Calculated properties

## ordered Ge0.25Si0.75 [P-4m2], +0.75% biaxial strain in the (001) plane
r²SCAN results
remark: without LO-TO splitting
ω_max(Γ): 490 cm^-1
expt.: Ge0.25Si0.75 (diamond-type random alloy, Fd-3m): highest zone-centre phonon 502 cm⁻¹ (film, 300 K, Raman scattering)

## SnSi2Ge3 [P3m1]
PET-OMat-S (machine-learned potential) results
incompressibility: 59 GPa

## TlGeSbI6 [P312]
r²SCAN results
theoretical density: 4.893 g/cm³
mean nearest-neighbor separation: 3.069 angstrom
unit cell dimension a: 7.709 angstrom
lattice constant c: 7.650 angstrom
mean bond length between the I site and its 2 nearest neighbours: 3.028 angstrom

## Li2CdSnSeSTe2 [Cm]
PET-MAD-S 1.6 (machine-learned potential) results
incompressibility: 31 GPa

## GaAl2BN4 [R3m]
HSE06 results
calculated minimum vertical band gap: 4.652 eV

## TaMo2S5Se [P3m1]
SevenNet-l3i5 (machine-learned potential) results
remark: doubtful: it includes the strain energy of another functional's geometry
formation enthalpy: -0.88 eV/atom

## NbTiCN [R3m], at 7.5 GPa
HSE06 results
lowest zone-center optical phonon frequency (negative if imaginary): 193.0 cm^-1

## Cs2MoOF5 [I4mm], -3.6% biaxial strain in the (001) plane
PBEsol0 results
net magnetization: 0.11 Bohr magnetons per atom